DFT results

Calculations on the (110) surface of MnFeAs (F-43m) (5.7 Å film) with GGA-PBEsol (remark: doubtful) yield a work function Φ of 4.52 eV. Calculations on Co2In3Zr3 (P31m) with r²SCAN yield a lattice parameter a of 7.258 angstrom and a unit-cell parameter c of 3.297 angstrom. Calculations on the (11-20) surface of Ti2CoNi2Si4 (P3m1) (3.8 Å film) with GGA-PBEsol yield a γ_surf of 2.15 J/m^2. Calculations on Hf3S2SeTe3 (Cm) with r2SCAN+D3(BJ)-ATM yield a DOS within ~0.2 eV of EF of 0.087 states/eV per atom. With rev-vdW-DF2, we obtain for a neutral Sr vacancy (next to 3 Pd) in AuPd5Sr8 (I-4) (28-atom supercell, elemental reference states) (remark: doubtful: it includes the strain energy of another functional's geometry) a formation enthalpy of 1.89 eV. Calculations on Ag substituting for Ir (site 2 of 3) in V3Ir5 (Amm2) (1 in 20) with r²SCAN yield a ΔE_sub of 1.98 eV. With HSE, we obtain for ZrNiCuAl (P-6m2) a DOS within ~0.4 eV of EF of 0.444 states/eV per atom. With HSE, we obtain for SrAlNbO5 (C2/c) an atomic volume of 13.3 Å^3/atom. With HISS, we obtain for Cl6CsInV(11-20) surface (P312) (film thickness 13.0 Å) (remark: not the ground state) a calculated Eg of 3.31 eV. With r²SCAN, we obtain for a neutral O vacancy (site 3 of 8) in Ag2Te3Mo3O16 (C2) (24-atom cell) (remark: doubtful: differences from other cells or methods may come from unequal k-meshes, smearings or other settings) a maximum site-projected spin moment of 0.517 μB. Calculations on a Mn substitutional on Fe in Al3FeTi2 (P6_3/mmc) (dopant: Mn, 16.7%) with GGA-PBEsol yield a lattice parameter a of 5.038 angstrom, a unit-cell parameter c of 7.946 angstrom, an average bond length at the dopant site (6 nearest neighbors) of 2.479 angstrom and a change in cell volume per atom of 0.384 %. With PBEsol+DMFT, we obtain for CoFe2Ni3 (P1) a largest long-lived d-shell local moment in the paramagnetic state of 2.252 μB and a max. instantaneous d moment of 2.599 μB. With HSE, we obtain for ordered Ba0.5Sr0.5O(11-20) surface (P-6m2) (film thickness 7.3 Å) a calculated Eg of 1.66 eV. With HSE, we obtain for Ba4O3S (P-43m) an atomic volume of 29.2 Å^3/atom. With HSE, we obtain for CoOs3V4 (Im-3m) a DOS within ~0.4 eV of EF of 0.428 states/eV per atom, a spin polarization near EF of 67.46 % and a maximum site-projected spin moment of 1.789 μB. With DFT-LDA, we obtain for an ultrathin sheet of HfS8TaV2 (P2/m) (2-layer) a magnetization M of 0.21 μ_B/atom. Calculations on C3Mo2Ta2(0 1 0) surface (C2/m) (film thickness 7.7 Å) with r²SCAN yield a calculated Eg of 0.00 eV. With GGA-PBEsol, we obtain for BiCuS3Sr (P2_1/m) (remark: doubtful) an electron band mass of 0.48 m_e. With DFT-LDA, we obtain for a neutral La vacancy (14-fold site) in Co2La9Sn3 (P-3m1) (supercell of 28 atoms) a DOS within ~0.4 eV of EF of 0.871 states/eV per atom. Calculations on α-BiLi(1 1 0) surface (film thickness 7.1 Å) with vdW-DF-C09 (remark: doubtful) yield a γ_surf of 0.61 J/m^2. With GGA-PBEsol, we obtain for InPd2Tb2 (P4/mbm) a DOS within ~0.2 eV of EF of 3.450 states/eV per atom, a spin polarization near EF of -82.85 % and a maximum site-projected spin moment of 5.857 μB. In experiments on it, the ordered moment is 8.7 μB (for Tb, 1.7 K, neutron powder diffraction). With r2SCAN+SOC, we obtain for a neutral As vacancy (4-fold site) in Sr2Pd4GeAs3 (P-4m2) (30-atom cell, from the pure elements) (remark: doubtful: it includes the strain energy of another functional's geometry) a formation enthalpy of 1.35 eV. With DFT-LDA, we obtain for Co3Ni2Cu5 (P3m1) (remark: doubtful: it includes the strain energy of another functional's geometry) an E_form of 0.06 eV per atom. With HSE, we obtain for the (100) surface of Li2EuGeS4 (I-42m) (13.0 Å film) a magnetization M of 0.88 μ_B/atom.